When Zn3S2Te [I-4m2] is calculated with PBEsol (remark: doubtful), the total (electronic + ionic) dielectric constant is 10.4.

We ran PBEsol on Li2Zn2AsP [Cm] (+1.2% uniaxial strain along [100]) (remark: doubtful) and found that its total (electronic + ionic) dielectric constant is 22.0.

We ran PBEsol on Al2B3N5 [I-4m2] (under 8 GPa pressure) and found that its total (electronic + ionic) dielectric constant is 9.1.

When alpha-zinc pyrovanadate ((001) biaxial strain, ε = +2%) is calculated with r2SCAN, the total (electronic + ionic) dielectric constant is 9.7. Experiment gives unstrained Zn2V2O7 (C2/c) a static permittivity of 9.67 (polycrystal, microwave dielectric measurement).

We ran PBEsol on Cu2ZnI4 [P-42m] and found that its total (electronic + ionic) dielectric constant is 7.4.

We ran r²SCAN+D4 on CaCsP [P4/nmm] ((001) biaxial strain, ε = -1%) and found that its total (electronic + ionic) dielectric constant is 11.1.

We ran r2SCAN on Be2RbBO3F2 [R32] and found that its total (electronic + ionic) dielectric constant is 4.8.

We ran r²SCAN+D3(BJ)-ATM on Cd2ZnC3N6 [C2/m] and found that its total (electronic + ionic) dielectric constant is 12.8.